Computed values

| Crystal | Space group | experiment | Theory | Remark | E<sub>f</sub> [eV atom⁻¹] |
|---|---|---|---|---|---|
| TiNi2Ga | P4/mmm | TiNi2Ga (Fm-3m): formation enthalpy = -170 kJ/mol, or -0.4405 eV/atom (298 K, direct reaction calorimetry) | HSE06 hybrid DFT | doubtful: it includes the strain energy of another functional's geometry | -0.44 |